First-principles data

When ruthenium iron aluminum carbide (RuFe2AlC) [P4/mmm, tetragonal] (120° spiral magnetic order) is calculated with PBEsol, the net moment is 0.00 μB/atom.
When Mn3Pd4In [I4/mmm] is calculated with r²SCAN (remark: not the ground state), the net moment is 1.71 μB/atom.
We ran WC on L12 Fe3Ga [Pm-3m, cubic] ([111] axis strained uniaxially by -1.5%) and found that its net moment is 1.74 μB/atom.
We ran r²SCAN on intermetallic Eu2Zn7Al [P-4m2, tetragonal] ([110] axis strained uniaxially by -1%) and found that its net moment is 1.41 μB/atom.
When nickel cobalt tantalum oxide (Ni2CoTaO6) [R3, rhombohedral] is calculated with PBEsol+SOC, the net moment is 0.40 μB/atom.
We ran PBEsol+U on lithium manganese oxide (Li14Mn2O9) [P-3, trigonal] (under biaxial strain of +3% in the (0001) plane) and found that its net moment is 0.40 μB/atom.
We ran r²SCAN+rVV10 on niobium manganese selenide (NbMnSe5) [P2_1/m, monoclinic] (remark: not the ground state) and found that its net moment is 0.53 μB/atom.
When praseodymium zirconium oxide (Pr2ZrO2) [I4/mmm, tetragonal] is calculated with r²SCAN (remark: doubtful: it relaxed to a cell whose proportions differ from the given one's by over 8%), the net moment is 1.58 μB/atom.
When CeRu2As2 [I4/mmm] (-1% biaxial strain in the (001) plane) is calculated with PBEsol, the net moment is 0.07 μB/atom. Experiment gives unstrained CeRu2As2 (I4/mmm) a saturation moment per atom of 0.234 μB (powder, in a saturating field, along c, 2 K, high-field magnetisation along the easy axis).
When intermetallic MnFe2Sn3 [Cmmm, orthorhombic] is calculated with r²SCAN, the net moment is 1.28 μB/atom.
When MnCoIn [I4mm] is calculated with WC, the net moment is 1.61 μB/atom.
We ran r²SCAN on TiCoNiAl [F-43m] (remark: doubtful) and found that its net moment is 0.50 μB/atom.